Computed values

Mo2GaC MAX phase (biaxial ε∥ = -1.2%, (0001) plane) was studied in DFT-PBEsol, where its cell volume per atom equals 13 Å³/atom.

tetragonal ZnGeSi2N4 (I-4) (-2% [001] uniaxial strain) was studied in DFT-PBEsol, where its cell volume per atom equals 11 Å³/atom.

monoclinic HgCu4S3Se2 (Cm) was studied in DFT-PBEsol, where its cell volume per atom equals 19 Å³/atom.

Within PBE+U, orthorhombic NaCa2Co3O6 (Fmmm) is found to have a cell volume per atom of 12 Å³/atom.

ZrSi2O6 (C222) (+3% biaxial strain in the (001) plane) was studied in DFT-PBE, where its cell volume per atom equals 18 Å³/atom.

Within PBE+D2, Al3SbAs2 (P3m1) is found to have a cell volume per atom of 24 Å³/atom.

tetragonal In6Sb5Bi (P-4m2) was studied in DFT (r2SCAN), where its cell volume per atom equals 36 Å³/atom.

Within DFT-PBE, orthorhombic In3AlSbAs3 (Pmm2) is found to have a cell volume per atom of 30 Å³/atom.

tetragonal Ge2SiN4 (I-42d) (+3% [100] uniaxial strain) was studied in MACE-MPA-0+D3(BJ) (machine-learned potential), where its cell volume per atom equals 11 Å³/atom.

Within SevenNet-l3i5+D3(BJ) (machine-learned potential), rhombohedral ScIn2AlO6 (R3) (+2% [1-100] uniaxial strain) is found to have a cell volume per atom of 11 Å³/atom.

Within PET-OMat-S (machine-learned potential), PbCl2-type barium diiodide is found to have a cell volume per atom of 44 Å³/atom. Experimentally, BaI2 (Pnma) has a volume of 42.18 Å³/atom (diffraction).

TaPtTe4 (P2/m) was studied in PBE+D3(BJ), where its cell volume per atom equals 26 Å³/atom.

Within DFT-PBE, trigonal PbSi7C8 (P3m1) is found to have a cell volume per atom of 11 Å³/atom.

hexagonal dicalcium germanide (P6_3/mmc) was studied in SevenNet-0 (machine-learned potential), where its cell volume per atom equals 27 Å³/atom. In experiments on Ca2Ge (P63mc), the volume is 31.39 Å³/atom (diffraction).

rhombohedral TlInSSe (R3m) was studied in SevenNet-l3i5 (machine-learned potential), where its cell volume per atom equals 26 Å³/atom.

Within DFT (r2SCAN), hexagonal Co4C2AsCl (P-6m2) is found to have a cell volume per atom of 11 Å³/atom.

Within EAM (force field), orthorhombic Fe2Pt2PdNi3 (Pmm2) is found to have a cell volume per atom of 12 Å³/atom.

monoclinic Cs2NaFe3F12 (C2/m) was studied in PBE+U, where its cell volume per atom equals 17 Å³/atom.

Within MACE-MPA-0 (machine-learned potential), wurtzite MgO (P63mc) (-0.8% uniaxial strain along [11-20]) is found to have a cell volume per atom of 12 Å³/atom. In experiments on unstrained MgO (Fm-3m), the volume is 9.35 Å³/atom (300 K, diffraction).

tetragonal MnAu2 (I4/mmm) (at p = 5 GPa) was studied in CHGNet 0.3.0 (machine-learned potential), where its cell volume per atom equals 16 Å³/atom.

KScTi2O6 (P4/mmm) was studied in DFT-PBEsol, where its cell volume per atom equals 11 Å³/atom.

Within DFT-PBEsol, trigonal Co5Ag2Cu (P3m1) is found to have a cell volume per atom of 12 Å³/atom.

orthorhombic BaAl2Si2 (Pnma) (biaxial ε∥ = -1.5%, (001) plane) was studied in PET-OMAD-S (machine-learned potential), where its cell volume per atom equals 22 Å³/atom. Experimentally, unstrained BaAl2Si2 (Pnma) has a volume of 23.16 Å³/atom (298 K, diffraction).

cubic Mg7V (Fm-3m) was studied in DFT-PBE (remark: not the ground state), where its cell volume per atom equals 22 Å³/atom.

hexagonal Sr3CrN3 (P6_3/m) (+1% [0001] uniaxial strain) was studied in DFT-PBE, where its cell volume per atom equals 20 Å³/atom.

Within SevenNet-l3i5 (machine-learned potential), rhombohedral silver(I) nitrate (R3m) is found to have a cell volume per atom of 13 Å³/atom. In experiments on AgNO3 (Pbca), the volume is 12.97 Å³/atom (diffraction).

Within DFT-PBEsol, titanium mononitride is found to have a cell volume per atom of 9 Å³/atom. In experiments on it, the volume is 9.51 Å³/atom (diffraction).

Within DFT-PBEsol, In3AsSb2 (Imm2) (-1.5% uniaxial strain along [100]) is found to have a cell volume per atom of 32 Å³/atom.

Within SevenNet-0 (machine-learned potential), AgScGe2O6 (R-3) is found to have a cell volume per atom of 14 Å³/atom.

orthorhombic Y2NBr3 (Ibam) (at p = 1.5 GPa) was studied in DFT (r2SCAN), where its cell volume per atom equals 24 Å³/atom.

rock-salt yttrium monoantimonide (Fm-3m) was studied in DFT (LDA), where its cell volume per atom equals 28 Å³/atom. In experiments on it, the volume is 29.28 Å³/atom (diffraction).

rhombohedral Sc3InN4 (R-3m) (+1.5% [1-100] uniaxial strain) was studied in DFT-PBE, where its cell volume per atom equals 12 Å³/atom.